Calculated properties

crystal & symmetry & theory & formation energy per atom [eV atom⁻¹] & lab value \\
\hline
orthorhombic IrSi2 & Cmce & r2SCAN & -0.52 & - \\
orthorhombic manganese aluminum & Pmma & r2SCAN & -0.29 & MnAl (phase not stated): formation enthalpy = -43.4 kJ/mol, or -0.225 eV/atom \\
monoclinic K(H2S)(SeH) & Cm & HSE06 & -0.45 & - \\
hexagonal ZrCu2As2 & P63/mmc & r2SCAN+rVV10 & -0.52 & - \\
monoclinic Y4Pt9Al27 & C2/m & r2SCAN & -0.85 & - \\
orthorhombic InGa2AlO6 & Pna21 & r2SCAN+rVV10 & -2.35 & - \\
monoclinic MoRe7Al4 & P2/m & r2SCAN & -0.29 & - \\
orthorhombic MnFe6Si & Cmmm & r2SCAN & -0.05 & - \\
orthorhombic BiZn3O3F5 & Pmn21 & r2SCAN+rVV10 & -2.02 & - \\
monoclinic RhBiSb & P21/c & r2SCAN & -0.37 & - \\
monoclinic Al8O7Cl8 & P21/m & r2SCAN+rVV10 & -2.52 & - \\
tetragonal Ho5Si2B8 & P4/mbm & r2SCAN & -0.77 & - \\
Ti4Cd2Zn2B7 & P-3m1 & r2SCAN & -0.78 & - \\
hexagonal BaTaO3 & P63/mmc & r2SCAN & -3.10 & - \\
PbLaBiO6 & P312 & r2SCAN & -1.75 & - \\
(NH4)2C2O4·H2O & P21212 & r2SCAN+rVV10 & -0.87 & - \\
rhombohedral BeReON2H & R3m & r2SCAN+rVV10 & -1.17 & - \\
CsTi24O6N21 & P-31m & r2SCAN & -2.16 & - \\
monoclinic titanium aluminide & C2/m & r2SCAN & -0.42 & TiAl (P4/mmm): formation enthalpy = -17.4 kcal/mol (298 K) \\
rhombohedral Pb21CoV7O32(PO4)6 & R3 & r2SCAN+rVV10 & -2.02 & - \\
hexagonal HoErTaB6 & P-6m2 & r2SCAN+rVV10 & -0.81 & - \\
cubic Ca3Cu4Zn4 & I-43m & r2SCAN & -0.20 & - \\
orthorhombic Ti3BN & Pmn21 & r2SCAN & -1.22 & - \\
orthorhombic Sr6Mn2TiGe3O18 & Cmmm & r2SCAN & -2.67 & - \\
hexagonal Ti2W2AlC3 & P63/mmc & r2SCAN & -0.47 & - \\
monoclinic LiAgHgGeS4 & Pc & r2SCAN & -0.58 & - \\
monoclinic Co3NiSi4 & Pm & r2SCAN & -0.44 & - \\
YGa3 & P63/mmc & r2SCAN & -0.58 & - \\
tetragonal ThMg2TlP2N & P4/nmm & r2SCAN+rVV10 & -1.01 & - \\
SnO & P213 & r2SCAN & -1.26 & SnO (P4/nmm): formation enthalpy = -68.4 kcal/mol (single crystal, 298 K) \\
tetragonal CuAl2VN4 & I-42m & r2SCAN+rVV10 & -1.06 & - \\
2H-molybdenum ditelluride & P63/mmc & r2SCAN & -0.30 & MoTe2 (P21/m): formation enthalpy = -84 kJ/mol, or -0.2902 eV/atom (powder, 298.15 K, quoted from O'Hare and Hope) \\